| formula | symmetry | system | theory | remark | result | observed |
|---|---|---|---|---|---|---|
| iron pyrite (FeS$_{2}$) | - | - | GGA-PBEsol | - | atomic volume 12.7 Å³/atom | volume 13.24 Å³/atom (diffraction) |
| GeO$_{2}$ | I4$_{1}$/amd, No. 141 | - | HSE | - | calculated smallest valence-to-conduction band gap at the same k-point 4.892 eV | GeO2 (rutile, P42/mnm): band gap 4.68 eV (10 K, optical absorption) |
| rock-salt LaP | Fm$\bar{3}$m, No. 225 | pressurized to 4 GPa | GGA-PBEsol | - | K$_{0}$ 93 GPa | LaP (Fm-3m) at ambient pressure: bulk modulus 67 GPa |
| Ca$_{2}$ZnN$_{2}$ | I4/mmm, No. 139 | - | GGA-PBEsol | - | K$_{0}$ 88 GPa | - |
| Hf3CN2 | P-3m1 | - | GGA-PBEsol | - | electronic DOS in a window of about ±0.2 eV centered on the Fermi energy 0.258 states/eV per atom | - |
| NaCl | - | pressurized to 4 GPa | AM05 | - | atomic volume 20.2 Å³/atom | NaCl (Fm-3m) at ambient pressure: volume 22.42 Å³/atom (295 K, diffraction) |
| fluorite CdF$_{2}$ | Fm$\bar{3}$m, No. 225 | - | DFT-LDA | - | electron effective mass 0.37 mₑ | electron mass 0.4 m_e |
| Nb | - | - | LDA (VWN) | - | electronic DOS in a window of about ±0.2 eV centered on the Fermi energy 1.534 states/eV per atom; ⟨v$_{F}$⟩ 5.605 10⁵ m/s | - |
| HfTaC2 | P-3m1 | - | r²SCAN | - | electronic DOS in a window of about ±0.2 eV centered on the Fermi energy 0.260 states/eV per atom; ⟨v$_{F}$⟩ 6.733 10⁵ m/s; direction-averaged Drude plasma frequency 5.146 eV; Drude ħω_p (ab-plane component) 4.994 eV; Drude plasma frequency for light polarized along c 5.439 eV; direction-averaged ρλ 13.01 10⁻¹⁶ Ω m² | - |
| InAl$_{2}$P$_{2}$N | P3m1, No. 156 | - | GGA-PBEsol | - | E$_{form}$ -0.43 eV per atom | - |
| L12 YIn$_{3}$ | - | +1% (001) biaxial strain, out-of-plane dimension fixed | PBE+SOC | - | calculated energy gap 0.00 eV | unstrained YIn3 (Pm-3m): band gap 0 eV (a metal, no gap) |
| CaZnSbF | P4/nmm | - | DFT-LDA | - | C33 82.61 GPa; C44 2.39 GPa; polycrystalline Poisson's ratio ν (Hill average) 0.408; polycrystalline P-wave velocity 3.778 km/s; v$_{t}$ (polycrystal) 1.488 km/s; Debye characteristic temperature from elastic data 189.7 K | - |
| ScNi | Pm$\bar{3}$m, No. 221 | pressurized to 12 GPa | PET-OMAD-S (machine-learned potential) | - | atomic volume 13.9 Å³/atom | ScNi (Pm-3m) at ambient pressure: volume 15.94 Å³/atom (diffraction) |
| InAuPdSn | P3m1, No. 156 | - | GGA-PBE | - | E$_{form}$ -0.35 eV per atom | - |
| D022-TiGa3 | I4/mmm | - | LAK | - | electronic DOS in a window of about ±0.2 eV centered on the Fermi energy 0.314 states/eV per atom; ⟨v$_{F}$⟩ 6.293 10⁵ m/s | - |
| zinc-blende GaP | F-43m | +1.6% biaxial strain in the (001) plane | GGA-PBE | - | electron effective mass 0.33 mₑ | GaP (F-43m): electron mass 0.25 m_e (n-type, cyclotron mass, B along [100], pulsed-field cyclotron resonance) |
| hcp Cd | P6$_{3}$/mmc, No. 194 | -0.75% equibiaxial strain in (10$\bar{1}$0) | RPBE+D3 | - | atomic volume 23.3 Å³/atom | unstrained Cd (P63/mmc): volume 21.59 Å³/atom (diffraction) |
| CdTe | - | +0.5% equibiaxial strain in (001) | GGA-PBEsol | without LO-TO splitting | highest-frequency Γ mode without LO–TO splitting 141 1/cm | unstrained CdTe (F-43m): highest zone-centre phonon 141 cm⁻¹ (Raman scattering) |
| CrB-type NbB | Cmcm, No. 63 | - | GGA-PBEsol | without LO-TO splitting | highest-frequency Γ mode without LO–TO splitting 618 1/cm | - |
| ZrVC2 | P4/mmm | - | SevenNet-l3i5 (machine-learned potential) | - | atomic volume 11.3 Å³/atom | - |
| 3R-CuGaO$_{2}$ | - | - | GGA-PBEsol | - | G$_{H}$ 61.75 GPa; aggregate Young's modulus Y (VRH) 164.9 GPa; C11 243.2 GPa; C12 87.00 GPa; C13 107.1 GPa | - |
| GaAlO$_{3}$ | R3m, No. 160 | - | PBE+D3(BJ) | - | C13 79.64 GPa; C33 71.13 GPa; C44 47.45 GPa; polycrystalline Poisson's ratio ν (Hill average) 0.309 | - |
| CsLi$_{3}$F$_{4}$ | Pm$\bar{3}$m, No. 221 | - | GGA-PBEsol | - | G$_{H}$ 17.56 GPa; aggregate Young's modulus Y (VRH) 45.65 GPa; highest zone-center phonon frequency of the computed cell 398.6 1/cm; polycrystalline Poisson's ratio ν (Hill average) 0.300; polycrystalline P-wave velocity 4.620 km/s; v$_{t}$ (polycrystal) 2.471 km/s | - |
| HfZr2NbN4 | P-6m2 | - | GGA-PBEsol | - | atomic volume 11.3 Å³/atom | - |